1. Ba8ScHf3Ta4O24 (space group P4/mmm): DFT (r2SCAN) crystal density 8.21 g/cm3, ΔE vs. competing phases 28 meV/atom, cohesive energy of the solid 6.90 eV per atom, Fermi-level density of states 0.22 per eV per atom
2. IrCuGa2 (space group Cmme), (100) surface plane: DFT (r2SCAN) electron work function 4.57 eV
3. Zr2Co5GeB2 (space group P4/mbm): DFT (r2SCAN) G-modulus 108 GPa, Young modulus 276 GPa
4. TaMo2Ga2B4 (space group P4_2/mmc): DFT (r2SCAN) formation energy -0.46 eV per atom
5. tin monotelluride (space group Pnma): vdW-DF3-opt2 formation energy -0.27 eV per atom [experiment: SnTe (cubic, Fm-3m): formation enthalpy -61 kJ/mol]
6. Sc4Ta2N7 (space group I4/mmm), (112) surface: r²SCAN+rVV10 surface energy σ 1.66 J/m^2
7. ordered Mg0.5Zn0.5AlAsTe (space group P-42_1m): DFT (r2SCAN) G-modulus 26 GPa, Young modulus 68 GPa
8. Ac2MgGeO6 (space group R-3): DFT (r2SCAN) crystal density 8.76 g/cm3, cohesive energy of the solid 6.09 eV per atom
9. K3Mo4O12 (space group R-3): r²SCAN+U crystal density 3.70 g/cm3, ΔE vs. competing phases 18 meV/atom
10. ordered Ge0.25Si0.75C (space group I-42m): DFT (r2SCAN) calculated band gap 1.84 eV
11. PdIn3 (space group Cmcm): DFT (r2SCAN) average volume per atom 21.7 A^3/atom
12. Ca5Mn2O8 (space group Immm), (103) surface: r²SCAN+U (remark: perhaps lowered by a distortion) surface energy σ 1.32 J/m^2
13. nickel dichromate (space group C2/c): r²SCAN+U G-modulus 34 GPa, Young modulus 85 GPa
14. MnIr3Ga2 (space group Immm), (011) surface: DFT (r2SCAN) electron work function 4.71 eV
15. tetragonal lanthanum vanadate: DD-RSH-CAM with spin-orbit coupling calculated band gap 6.25 eV [experiment: LaVO4 (P21/c): optical gap 3.4 eV (roughly, from a Tauc plot that assumes an indirect gap, at room temperature, by diffuse reflectance, on a polycrystal)]
16. Zr9Be8PbSi8Bi (space group P3m1): DFT (r2SCAN) crystal density 5.88 g/cm3, ΔE vs. competing phases 27 meV/atom, cohesive energy of the solid 5.30 eV per atom, Fermi-level density of states 0.22 per eV per atom
17. SrGe6N8 (space group Imm2): DFT (r2SCAN) net magnetization 0.00 μ_B/atom
18. SrNdAlGeO6 (space group C2/c), ruthenium interstitial defect: r²SCAN, against HSE06's band edges (remark: 4f levels left out) depth of the donor charge transition level from the CBM 2.44 eV, distance of the deepest charge transition level from the closer band edge 2.44 eV
19. Zr6In4C3H2 (space group P3m1): DFT (r2SCAN) (remark: the magnetic order is undecided) net magnetization 0.03 μ_B/atom
20. FeGa7(BAs4O16)(AsO4)5 (space group C2): r²SCAN+U formation energy -1.73 eV per atom
21. boron nitride (space group R3m), (10-11) surface plane: r²SCAN+rVV10 (remark: may be polar) surface energy σ 3.79 J/m^2
22. Co2FeGa (space group Fm-3m): DFT (r2SCAN) crystal density 8.88 g/cm3, ΔE vs. competing phases -14 meV/atom, cohesive energy of the solid 4.48 eV per atom, Fermi-level density of states 0.34 per eV per atom
23. x-C2S (space group P2_1/c): an estimate of Ce³⁺'s light (PBEsol ΔSCF and a learned potential's force constants, scaled to measurement) estimated Ce³⁺ 5d→4f emission energy 3.39 eV
24. Mg2BeTe3 (space group Cmc2_1), lithium dopant on a magnesium site: r²SCAN+rVV10, against HSE06's band edges acceptor level above the VBM 0.50 eV, distance of the deepest charge transition level from the closer band edge 0.50 eV